First-principles data

Task: estimate the DFT-r2SCAN result for neutral antisite Eu on the Mg sublattice in europium magnesium hydride EuMg₂H₆ (P4/mmm) (36-atom cell).
Answer: net spin magnetisation per cell 35 μB and largest local magnetic moment (spin contribution) 6.759 μB

Q: What does r2SCAN+D3(BJ) give for ordered HfSe₀.₅Te₁.₅ (Pm)?
A: The a is 6.690 Å, the b is 3.918 Å, the unit-cell edge length c is 6.782 Å, the crystallographic density D_x is 7.649 g/cc, the average nearest-neighbor distance is 2.774 Å and the β (conventional cell) is 90.36 degrees.

Q: What does TM give for the (010) facet of NiCu₂Sn₄ intermetallic (C2/m) (10.3 Å film) (remark: doubtful: it includes the strain energy of another functional's geometry)?
A: The surface formation energy is 1.1 J/m2.

Q: What does DFT-HSE06 give for Zr₃Ti₅PN₇ (C2) (far pair) (remark: doubtful: it includes the strain energy of another functional's geometry)?
A: The pair association energy (negative favors association) is -0.421 eV.

Task: estimate the DFT-PBEsol result for Pd substituting for Ge in γ-Mg₂GeO₄ (1 in 8).
Answer: net spin magnetisation per cell 2 μB and largest local magnetic moment (spin contribution) 0.893 μB

Task: estimate the DFT-HSE06 result for In substituting for Pd in Y₄Pd₂Ag intermetallic (R3̄m) (1 in 8).
Answer: density of states N(E) averaged over approximately E_F ± 0.4 eV 0.601 states/eV per atom

Task: estimate the DFT-PBEsol result for the (100) facet of lanthanum iridium gallium germanide LaIr₂GaGe (P4/nmm) (8.4 Å film).
Answer: surface formation energy 1.5 J/m2

Q: What does PBEsol+DMFT give for Ti substituting for Hf in Co2HfSi2 (I4/mmm) (1 in 5)?
A: The largest persistent d-electron local moment in the paramagnet is 0.175 μB and the maximum instantaneous local moment of a d shell is 1.625 μB.

Q: What does DFT-r2SCAN give for the (101) facet of niobium aluminum boride Nb₄AlB (P4/mcc) (7.7 Å film)?
A: The average nearest-neighbor distance is 2.360 Å, the film thickness measured between the outermost atomic centers is 6.464 Å and the separation of the closest pair of atoms is 1.950 Å.

Task: estimate the DFT-r2SCAN result for a (110)-oriented film of titanium manganese rhodium germanide TiMnRhGe (about 13 Å thick, with Pb for the outermost Ge) (remark: doubtful: the cells may be in different spin or electronic states, so their differences needn't come from the stated change).
Answer: density of states N(E) averaged over approximately E_F ± 0.2 eV 0.419 states/eV per atom, electron spin polarization in an energy window around E_F 26.81 % and largest local magnetic moment (spin contribution) 3.655 μB

Q: What does DFT-r2SCAN give for a neutral S vacancy defect (site 2 of 3) in barium zinc sulfide Ba₂ZnS₃ (Pnma) (48-atom cell)?
A: The calculated maximum gap around the Fermi energy is 1.148 eV and the calculated highest occupied to lowest unoccupied eigenvalue gap is 0.358 eV.
In experiments on undoped Ba2ZnS3 (Pnma), the band gap is 3.18 eV (powder, optical absorption spectrum).

Task: estimate the DFT-HSE06 result for a (110)-oriented ordered W₀.₄Mo₀.₆ surface (I4/mmm) (8.9 Å film).
Answer: calculated electronic band gap 0.0 eV

Task: estimate the PBEsol+SOC result for the gadolinium palladium gallium silicide GdPd₂GaSi₂ (Cmmm).
Answer: calculated electronic band gap 0.0 eV

Q: What does DFT-PBEsol give for the (001) surface of Ti2NbGe6 (C222) (20.2 Å film)?
A: The surface formation energy is 1.8 J/m2.

Task: estimate the DFT-PBEsol result for Co substituting for In in zinc-blende InSb (F-43m) (1 in 16) (remark: doubtful: the moment doesn't fit the electron count, so bands are partly filled on this k-mesh).
Answer: net spin magnetisation per cell 2.889 μB and largest local magnetic moment (spin contribution) 1.590 μB

Task: estimate the DFT-r2SCAN result for the yttrium scandium nitride YSc₂N₃ (Cmcm).
Answer: mean atomic volume 15 A^3/atom